HSE12s predicts that orthorhombic CuCoSnS₄ in Imma, #74 has a calculated minimum vertical band gap of 1.426 eV.

DFT-HSE06 gives orthorhombic Sr₃SiO in Pnma, #62 (+4.5% [010]/[001] shear strain) a calculated minimum vertical band gap of 0.837 eV. As measured, Sr3SiO (Pnma) has an optical gap of 0.84 eV (from a Tauc plot for a direct gap, at room temperature, by diffuse reflectance, on a pressed powder).

HSE06+D3(BJ) gives triclinic C₂₈H₂₆N₄S₄ in P-1, #2 (remark: doubtful: the cell isn't fully relaxed) a calculated minimum vertical band gap of 1.302 eV.

vdW-DF3-opt1 gives CH7P7O4 in Pc (-1% biaxial strain in the (100) plane) a calculated minimum vertical band gap of 1.448 eV.

B1WC gives triclinic C₁₀H₁₂As₂ in P-1, #2 a calculated minimum vertical band gap of 3.814 eV.

MS-PBEl predicts that orthorhombic ordered Sr₀.₅Ca₀.₅Sc₂O₄ in Amm2, #38 (keeping the SrCaY₄O₈ lattice) has a calculated minimum vertical band gap of 3.521 eV.

DD-RSH-CAM predicts that tetragonal Tl₂VSCl₅ in I4mm, #107 has a calculated minimum vertical band gap of 3.077 eV.

DFT-HSE06 predicts that monoclinic ordered Al₀.₂₅In₀.₁₂₅Ga₀.₆₂₅As₀.₈₇₅Sb₀.₁₂₅ in Pm, #6 has a calculated minimum vertical band gap of 0.421 eV.

HSE12 predicts that SnNb2O6 in C2/c (-3.6% uniaxial strain along [100]) has a calculated minimum vertical band gap of 2.837 eV.

DFT-HSE06 gives trigonal ordered Mg₀.₂₅Cd₀.₇₅S₀.₂₅Se₀.₇₅ in P3m1, #156 ((0001) biaxial strain, ε = -4.5%) a calculated minimum vertical band gap of 1.816 eV, a strain energy per atom of 32.85 meV per atom and an average in-plane normal stress (+ tensile, − compressive) of -4.280 GPa.

revM11 gives SrN6 in P21/m (+1% uniaxial strain along [100]) a calculated minimum vertical band gap of 10.35 eV and a median of the energy distribution of optical transitions of 12.84 eV.

HSE06+D3(BJ) predicts that monoclinic C₆N₆Te₃ in P2₁/m, #11 (keeping the C₆N₆Se₃ lattice) has a calculated minimum vertical band gap of 0.905 eV.

r²SCAN0 gives BaTa2Se2S4 in Cm (at 2 GPa) a calculated minimum vertical band gap of 2.620 eV.

LC-ωPBE gives monoclinic PbCd₃S₄ in Pm, #6 ((001) biaxial strain, ε = +2.25%) a calculated minimum vertical band gap of 7.152 eV.

SCAN0 predicts that tetragonal ordered BaTe₀.₅Se₀.₅ in P4/mmm, #123 has a calculated minimum vertical band gap of 2.536 eV.

LAK predicts that orthorhombic ordered Ba₂.₅Sr₀.₅Ti₂O₇ in Amm2, #38 (pressure: 4.5 GPa) has a calculated minimum vertical band gap of 2.532 eV.

rev-vdW-DF2 predicts that rhombohedral BaSrSbI in R3m, #160 has a calculated minimum vertical band gap of 1.331 eV.

DFT-r2SCAN predicts that orthorhombic ordered NaIn₀.₅Ga₀.₅S₂ in Amm2, #38 has a calculated minimum vertical band gap of 2.001 eV.

DFT-r2SCAN gives Ba2TlO3F in P4/nmm (on the lattice of Ba2InO3F) a calculated minimum vertical band gap of 2.144 eV.

DFT-HSE06 gives monoclinic Na₄K₂I₅Cl in C2/m, #12 a calculated minimum vertical band gap of 4.498 eV and a hole eff. mass (directional harmonic avg.) of 0.981 m0.

DFT-PBEsol predicts that Au2CdSiSe4 in Pmn21 has a calculated minimum vertical band gap of 0.919 eV.

HSE06@PBE predicts that rock-salt LiCl in Fm-3m, #225 has a calculated minimum vertical band gap of 7.880 eV. Measurements on it find a band gap of 9.5 eV (NaCl structure, approximate value).

HSE06+D3(BJ) gives orthorhombic CH₂ClI in Pna2₁, #33 ((001) biaxial strain, ε = -1%) a calculated minimum vertical band gap of 4.643 eV and a hole eff. mass (directional harmonic avg.) of 2.389 m0.

DFT-HSE06 predicts that orthorhombic In₂Al₃P₃S₃ in Pmm2, #25 has a calculated minimum vertical band gap of 2.387 eV.

DD-r²SCANH gives IF5 in Cmc21 (+2% biaxial strain in the (001) plane) a calculated minimum vertical band gap of 9.693 eV.

r²SCAN+rVV10 gives monoclinic SrClI in C2/m, #12 a calculated minimum vertical band gap of 5.005 eV.

AM05 gives SrSnS2 in Amm2 (remark: doubtful: the gap is so narrow that the bands may be crossed or inverted) a calculated minimum vertical band gap of 0.557 eV.

r²SCAN+D3(BJ) predicts that C11H7N in P21 (+2.25% biaxial strain in the (001) plane) has a calculated minimum vertical band gap of 2.872 eV.

rev-vdW-DF2 gives tetragonal ordered Sn₀.₆₂₅Ge₀.₃₇₅O in P4mm, #99 ((001) biaxial strain, ε = +1.2%) a calculated minimum vertical band gap of 1.380 eV.

DFT-HSE06 predicts that hexagonal BaLiBi in P6₃/mmc, #194 (+5.4% [0001]/[1-100] shear strain) has a calculated minimum vertical band gap of 1.101 eV, a hole eff. mass (directional harmonic avg.) of 0.179 m0, a strain energy per atom of 6.865 meV per atom and a τ of 1.329 GPa.

DFT-r2SCAN predicts that RbBaCl3 in R-3 (on the lattice of RbPbCl3) has a calculated minimum vertical band gap of 6.068 eV.

DFT (LDA) predicts that monoclinic HfGa₂F₈ in C2/m, #12 has a calculated minimum vertical band gap of 3.846 eV.